First-principles data

GaAlTe2 in #156, isolated sheet, number of layers: 1
functional: PBE+D3(BJ)
ΔE_f: -0.24 eV per atom

HfZrS3Te in Cm
functional: SevenNet-l3i5 (machine-learned potential)
remark: doubtful: it includes the strain energy of another functional's geometry
ΔE_f: -1.38 eV per atom

Zn3CdTe4 in #215
functional: DFT-PBEsol
ΔE_f: -0.39 eV per atom

TiVMnCo in #99
functional: DFT-PBEsol
remark: doubtful: it includes the strain energy of another functional's geometry
ΔE_f: -0.29 eV per atom

Ta2TiGe2Si4 in #21
functional: WC
remark: doubtful: it includes the strain energy of another functional's geometry
ΔE_f: -0.51 eV per atom

TiCu in P-6m2
functional: DFT-PBE
ΔE_f: 0.10 eV per atom
experiment: TiCu (P4/nmm): formation enthalpy -22.2 kJ/mol (powder, calorimetry)

Ba4Zr2TiNbO12 in #139
functional: DFT-PBE
ΔE_f: -3.12 eV per atom

Pt3Se4S2 in #146
functional: DFT-PBE
remark: doubtful: it includes the strain energy of another functional's geometry
ΔE_f: -0.33 eV per atom